DFT results

According to AM05, monoclinic VTaO₅ (P2/m) has a theoretical Eg^dir of 1.052 eV.
At the B3PW91 level, orthorhombic Al₄PAs₃ (Amm2) shows a theoretical Eg^dir of 2.704 eV.
At the GLLB-SC level, a two-dimensional crystal of Sb₃GaSe₄Te₂ (+1.5% equibiaxial in-plane strain) shows a theoretical Eg^dir of 0.917 eV.
At the PBE level, tetragonal SnZrBa₂O₆ (P4/mmm) shows a theoretical Eg^dir of 2.266 eV. Experimentally, BaZr0.5Sn0.5O3 (alloy, Pm-3m) has a band gap of 4.2 eV (UV-vis diffuse reflectance at room temperature).
At the BLYP+U level, tetragonal TaLi₂SbO₆ (P4/m) shows a theoretical Eg^dir of 2.203 eV.
At the AM05 level, orthorhombic ZrHfGe₂O₈ (C222) shows a theoretical Eg^dir of 2.926 eV.
At the BLYP level, tetragonal lead titanium oxide (I4/mcm) (8 GPa) shows a theoretical Eg^dir of 1.622 eV.
According to r²SCAN+D3(BJ), monoclinic Bi₂Hg₃S₂Cl₈ (C2/m) ((001)-plane biaxial strain: -3%, cell clamped out of plane) has a theoretical Eg^dir of 3.607 eV. When unstrained Bi2Hg3S2Cl8 (C2/m) is measured, the band gap is 3.26 eV (optical measurement).